{"formula": "Sc2MoN4", "sg": "P21212", "xc": "r²SCAN", "volume per atom [A^3/atom]": 11.3}
{"formula": "B3AsO6", "sg": "R3", "xc": "r²SCAN", "volume per atom [A^3/atom]": 11.7}
{"formula": "CoPd4Sb2", "sg": "P63cm", "xc": "r²SCAN+rVV10", "volume per atom [A^3/atom]": 16.4}
{"formula": "Fe5Ta3O15", "sg": "C2/c", "xc": "r²SCAN", "volume per atom [A^3/atom]": 12.2}
{"formula": "VO2H", "sg": "Pmn21", "xc": "r²SCAN", "volume per atom [A^3/atom]": 8.2}
{"formula": "ThLaC", "sg": "R3m", "xc": "r²SCAN+rVV10", "volume per atom [A^3/atom]": 26.4}
{"formula": "Cu3TlO4", "sg": "Fm-3m", "xc": "r²SCAN+U", "volume per atom [A^3/atom]": 12.6}
{"formula": "VO2F", "sg": "P1", "xc": "r²SCAN", "volume per atom [A^3/atom]": 12.1}
{"formula": "VGa2CoTe6", "sg": "R-3m", "xc": "r²SCAN+rVV10", "volume per atom [A^3/atom]": 27.1}
{"formula": "FeO", "sg": "Pnma", "experimental value": "FeO (R-3m): volume = 10.07 Å³/atom (8 K, diffraction)", "xc": "r²SCAN+U", "volume per atom [A^3/atom]": 11.8}
{"formula": "Mo2Si2O7", "sg": "Fdd2", "xc": "r²SCAN+U", "volume per atom [A^3/atom]": 11.7}
{"formula": "CoFe3Y4B4", "sg": "P-4m2", "xc": "r²SCAN", "volume per atom [A^3/atom]": 15.9}
{"formula": "In2CuGe2N5", "sg": "R-3m", "xc": "r²SCAN", "volume per atom [A^3/atom]": 12.5}
{"formula": "Zn2MoO5", "sg": "Pna21", "xc": "r²SCAN", "volume per atom [A^3/atom]": 13.5}
{"formula": "PtTe", "sg": "R-3m", "experimental value": "volume = 22.65 Å³/atom (diffraction)", "xc": "r²SCAN", "volume per atom [A^3/atom]": 23.6}
{"formula": "MnTi3C", "sg": "P4/nmm", "xc": "r²SCAN", "volume per atom [A^3/atom]": 13.9}